## LiSc2NbN4 in Fmm2, neutral Li vacancy, 32 atoms per supercell
HISS results
remark: doubtful
calculated maximum bandgap in the neighbourhood of the Fermi energy: 0.809 eV
net spin magnetization integrated over the cell: 1 μB

## GaAl2BP4 in Amm2, substitutional Pb on the Al site, sublattice concentration 1/8
DFT-r2SCAN results
calculated maximum bandgap in the neighbourhood of the Fermi energy: 0.689 eV
calculated energy of the lowest unoccupied state relative to the highest occupied state: 0.000 eV

## ordered In0.8Al0.2As0.6Sb0.4 in P1, substitutional Hf on the In site (site 2 of 4), sublattice concentration 1/12
DFT-r2SCAN results
remark: doubtful: the moment doesn't fit the electron count, so bands are partly filled on this k-mesh
calculated maximum bandgap in the neighbourhood of the Fermi energy: 0.427 eV
calculated energy of the lowest unoccupied state relative to the highest occupied state: 0.000 eV

## Mo2S3Te in P-3m1, Se substituting for Te, 1 in 6
GW (G₀W₀@r2SCAN) results
calculated maximum bandgap in the neighbourhood of the Fermi energy: 0.561 eV
calculated energy of the lowest unoccupied state relative to the highest occupied state: 0.561 eV

## Ga2Al4P3As3 in Pmm2, neutral Ga antisite on the Al site (site 1 of 4), 24 atoms per supercell
PBE0 results
calculated maximum bandgap in the neighbourhood of the Fermi energy: 2.596 eV
calculated energy of the lowest unoccupied state relative to the highest occupied state: 2.596 eV

## CdZn4SeTe4 in Cm
DFT-HSE06 results
calculated maximum bandgap in the neighbourhood of the Fermi energy: 1.901 eV
calculated energy of the lowest unoccupied state relative to the highest occupied state: 1.901 eV

## Ge-III, substitutional Se (site 1 of 2), sublattice concentration 1/48
GAM results
calculated maximum bandgap in the neighbourhood of the Fermi energy: 0.417 eV
calculated energy of the lowest unoccupied state relative to the highest occupied state: 0.000 eV

## BaMgLa2O5 in Immm
DFT-HSE06 results
calculated maximum bandgap in the neighbourhood of the Fermi energy: 4.049 eV
calculated energy of the lowest unoccupied state relative to the highest occupied state: 4.049 eV

## MgCdSe2 in Cm
DFT-PBEsol results
calculated maximum bandgap in the neighbourhood of the Fermi energy: 1.445 eV
calculated energy of the lowest unoccupied state relative to the highest occupied state: 1.445 eV

## ordered Ga0.25Al0.75P0.25As0.75 in P3m1, neutral Cu interstitial defect, 32 atoms per supercell
r2SCAN+D4 results
calculated maximum bandgap in the neighbourhood of the Fermi energy: 0.752 eV
calculated energy of the lowest unoccupied state relative to the highest occupied state: 0.000 eV

## BaLaNO in Pmc2_1, substitutional P on the N site, 12.5% P doping
HISS+SOC results
calculated maximum bandgap in the neighbourhood of the Fermi energy: 2.460 eV
calculated energy of the lowest unoccupied state relative to the highest occupied state: 2.460 eV

## Sr3V2O8 in R-3m, substitutional Bi on the vanadium site, sublattice concentration 1/4
DFT-HSE06 results
calculated maximum bandgap in the neighbourhood of the Fermi energy: 3.722 eV
calculated energy of the lowest unoccupied state relative to the highest occupied state: 3.722 eV
measured: undoped Sr3V2O8 (R-3m): optical gap = 3.75 eV (powder, diffuse reflectance edge)